First-principles data

Formula  Symmetry  Case  Theory  Remark  Result  measured
infinite-layer SrCuO<sub>2</sub>  -  -0.75% uniaxial strain along [001]  HSE06  -  average DOS within approximately ±0.2 eV of the Fermi level 0.140 states/eV per atom; ΔE vs. the undeformed cell 0.382 meV per atom; uniaxial tensile stress (negative in compression) -1.283 GPa  -
C16 Al<sub>2</sub>Cu  -  -  PBEsol  -  volume 15 Å³/atom  volume = 14.96 Å³/atom (diffraction)
Ca<sub>3</sub>Sc<sub>2</sub>O<sub>6</sub>  I4/mmm  -  HSE06  -  volume 14 Å³/atom  -
Ni<sub>6</sub>CoSi<sub>7</sub>  P4/mmm  -1% biaxial strain in the (100) plane  PBEsol  -  volume 11 Å³/atom  -
NaTlAu<sub>2</sub>I<sub>4</sub>  I222  -  LDA  -  calculated energy band gap 1.3 eV  -
Mn<sub>3</sub>FeZn<sub>2</sub>Al<sub>2</sub>  Fmmm  -  LDA (VWN)  -  average DOS within approximately ±0.2 eV of the Fermi level 0.624 states/eV per atom; spin polarization near E<sub>F</sub> -36.19 %; largest on-site spin moment 2.450 μ_B  -
BeAg2SnTe4  Fmm2  -  PBEsol  -  average DOS within approximately ±0.4 eV of the Fermi level 0.266 states/eV per atom  -
RuCo<sub>4</sub>Ni<sub>3</sub>  Pmm2  -  SevenNet-0 (machine-learned potential)  without LO-TO splitting  highest optical phonon frequency at Γ 258 cm⁻¹  -
LuIn2BiTe4  P2/m  -  N12  -  arithmetic mean of the Voigt and Reuss shear moduli 17.24 GPa; Young's modulus (Voigt–Reuss–Hill average) 43.62 GPa; VRH Poisson's ratio 0.265; v<sub>L</sub> (polycrystal) 2.760 km/s; transverse sound velocity v<sub>t</sub> of the polycrystalline aggregate 1.561 km/s; θ<sub>D</sub> from elastic constants 161.2 K  -
NbMoNi<sub>2</sub>Co<sub>4</sub>  Cmmm  -  r²SCAN  doubtful: it includes the strain energy of another functional's geometry  E<sub>form</sub> 0.0 eV per atom  -
URuAl5  P4/mmm  -  MACE-MPA-0 (machine-learned potential)  not the ground state  E<sub>form</sub> -0.4 eV per atom  -
ScCu3P2  P-3m1  on the lattice of YCu3P2  r²SCAN  -  bulk modulus B 90 GPa  -
C<sub>10</sub>H<sub>6</sub>Br<sub>2</sub>N<sub>2</sub>O<sub>4</sub>  P-1  at 1 GPa  r²SCAN  -  calculated smallest valence-to-conduction band gap at the same k-point 1.522 eV  -
RbKPb2Bi2  P3m1  -  r²SCAN  doubtful  conduction-band effective mass 0.21 m_e  -
MgS  P6<sub>3</sub>mc  started as P63mc  PBEsol  -  calculated smallest valence-to-conduction band gap at the same k-point 3.323 eV  -
RuPdSb  F-43m  -  r²SCAN  -  average DOS within approximately ±0.2 eV of the Fermi level 0.547 states/eV per atom; mean carrier speed at the Fermi energy 5.520 10⁵ m/s  -